Pb2WO5 (C2/m): calculated and measured properties

### Highest zone-center phonon (calculated without LO-TO splitting)
| source | value | notes |
|---|---|---|
| expt. | 923 cm⁻¹ | powder, Raman and infrared spectroscopy |
| DFT (r2SCAN) | 946 cm⁻¹ | calculated |
| DFT (PBEsol) | 929 cm⁻¹ | calculated |
| r²SCAN+U | 945 cm⁻¹ | calculated |

### Band gap
| source | value | notes |
|---|---|---|
| expt. | 3.9 eV | powder, UV/Vis reflectance absorption edge |
| rVV10 | 2.83 eV | calculated |
| hybrid DFT (HSE06) | 3.99 eV | calculated |
| DD-r²SCANH with spin-orbit coupling | 4.58 eV | calculated |
| LAK | 3.36 eV | calculated |
| DFT (LDA) | 2.84 eV | calculated |
| G0W0 with spin-orbit coupling | 4.60 eV | calculated |
| DD-RSH-CAM with spin-orbit coupling | 4.80 eV | calculated |
| PW91 | 2.94 eV | calculated |
| DFT (PBE) | 3.11 eV | calculated |
| r²SCAN+rVV10 | 3.18 eV | calculated |
| HSE06@PBE | 4.03 eV | calculated |
| DFT (r2SCAN) | 3.36 eV | calculated |
| DFT (PBEsol) | 2.83 eV | calculated |
| MS2 | 3.00 eV | calculated |